Computed values

crystal	symmetry	system	experiment	functional	remark	highest-frequency Γ mode without LO–TO splitting [cm^-1]
Sc2Ni4BCSi2	Amm2	-	-	r2SCAN meta-GGA	without LO-TO splitting	608
α-quartz silicon dioxide	P3221	-	highest zone-centre phonon 1157 cm⁻¹ (1.5 K, infrared reflectivity fit)	r2SCAN meta-GGA	without LO-TO splitting	1167
CuFr5O2Te	P4/mmm	-1% biaxial strain in the (110) plane	-	r2SCAN meta-GGA	without LO-TO splitting	612
NbRu2Ta2W	Cmmm	-	-	PET-OMAD-S (machine-learned potential)	without LO-TO splitting	229
KLuTe2	R-3m	-	-	r2SCAN meta-GGA	without LO-TO splitting	148
Ag4CaP2	Cmmm	at 10 GPa	-	r2SCAN meta-GGA	without LO-TO splitting	479
GaScSe6Zn3	R3m	-	-	MACE-MPA-0 (machine-learned potential)	without LO-TO splitting	283
SeTe3WZr	P3m1	-	-	r²SCAN+rVV10	without LO-TO splitting	264
CsLi2Sb	R-3m	-	-	PET-MAD-S 1.6 (machine-learned potential)	without LO-TO splitting	391
BaCa2OP2Sr	I4mm	+0.5% uniaxial strain along [001]	-	DFT (PBEsol)	without LO-TO splitting	386
GeSSe	P2/m	on the lattice of SiSeS	-	rVV10	without LO-TO splitting	338
CdZn4Se4Te	Cm	-	-	PET-OMAD-S (machine-learned potential)	without LO-TO splitting	219
CoMn	R-3m	-	-	PET-OMat-S (machine-learned potential)	without LO-TO splitting	236
CaC2-type yttrium dicarbide	-	+2% uniaxial strain along [110], other dimensions held	-	HSE06 hybrid DFT	without LO-TO splitting	1722
S4Te3Y4	C2/m	+2.4% shear strain between [100] and [010]	-	r2SCAN meta-GGA	without LO-TO splitting	320
Zn3CdSe4	Amm2	-	-	DFT (PBEsol)	without LO-TO splitting	227
NbS3TeZr	P3m1	-	-	r²SCAN+D3(BJ)	without LO-TO splitting	361
Ta2Zr2GeSi	P4mm	-	-	HSE06 hybrid DFT	without LO-TO splitting	395
AuNb7	P4/mmm	at 16 GPa	-	HSE06 hybrid DFT	without LO-TO splitting	276
BaBiO6Ta	P312	-	-	DFT (PBEsol)	without LO-TO splitting	693
AgAuSc	I4mm	+1% uniaxial strain along [110]	-	DFT (PBEsol)	without LO-TO splitting	224
TiNbVBi	I4/mmm	+1% biaxial strain in the (100) plane, other dimensions held	-	r2SCAN meta-GGA	without LO-TO splitting	246
AgIrTi4	P4/mmm	-	-	HSE06 hybrid DFT	without LO-TO splitting	369
BaMg2Zn	R3m	-	-	DFT (PBEsol)	without LO-TO splitting	256